WC run on Ag3Cu(0001) (#194), thickness t = 9.1 Å finished: work function φ = 4.6 eV
PET-OMat-S (machine-learned potential) run on Al6B2N2As5P (#1) finished: E_f = -0.3 eV atom⁻¹
AM05 run on KYIn2Cl6 (#146) finished: computed largest spacing between adjacent energy levels near the Fermi level = 3.890 eV, computed ε(lowest unoccupied) − ε(highest occupied) = 3.890 eV
PET-OMat-S (machine-learned potential) run on RbSb (#14), Bi substitutional on Sb (8-fold site), 1 of 16 replaced finished: energy of substitution = 0.2 eV
HSE06+D3 run on Bi2Te3 (R3m) finished: computed bandgap energy = 0.7 eV [experiment: Bi2Te3 (R-3m): optical gap = 0.2 eV (infrared transmission and reflection)]
SevenNet-0 (machine-learned potential) run on Rb2AsOF5(100) (#107), thickness t = 5.9 Å finished: surface formation energy = 0.1 J/m2
hybrid DFT (HSE06) run on Ti2AgAu3Ga2 (#99) finished: DOS near E_F (about ±0.4 eV) = 0.402 states/eV per atom, DOS spin polarization near E_F = 8.36 %, highest spin magnetic moment among all atomic sites = 0.999 Bohr magnetons, mixing energy relative to TiAu2Ga and TiAg2Ga in the P4/mmm structure = -9.174 meV/atom
r2SCAN+SOC run on MgTiTa (P4/nmm), Mo substituting for Ta, 1 in 8 (remark: doubtful: it includes the strain energy of another functional's geometry) finished: energy of substitution = -0.4 eV
hybrid DFT (HSE06) run on Mg2Pd3Sn3 (#193), Cd substitutional on Mg, 1 of 8 replaced finished: energy of substitution = 0.6 eV
AM05 run on CuRhF6 (#163) (remark: doubtful: it includes the strain energy of another functional's geometry) finished: E_f = -1.5 eV atom⁻¹
r2SCAN+rVV10 run on TiRh2Al(100) (#139), thickness t = 4.1 Å finished: work function φ = 4.5 eV
rev-vdW-DF2 run on cotunnite HfO2 finished: computed largest spacing between adjacent energy levels near the Fermi level = 3.480 eV, computed ε(lowest unoccupied) − ε(highest occupied) = 3.480 eV [experiment: HfO2 (phase not stated): band gap = 6.0 eV (gate oxide)]
vdW-DF2 run on Mg2Rh6C(111) (#225), thickness t = 9.0 Å finished: DOS near E_F (about ±0.2 eV) = 0.750 states/eV per atom
r2SCAN+rVV10 run on SnBr2 (P63/m), neutral Sn-on-Br antisite (2-fold site), 36-atom cell finished: net spin magnetic moment per cell = 1 Bohr magnetons, highest spin magnetic moment among all atomic sites = 0.225 Bohr magnetons
DFT-PBEsol run on Al5NAs4(010) (#8), thickness t = 3.8 Å finished: electron affinity (EA) = 3.6 eV
vdW-DF3-opt1 run on Nb8Ir (Fmmm) (remark: doubtful: it includes the strain energy of another functional's geometry) finished: E_f = -0.2 eV atom⁻¹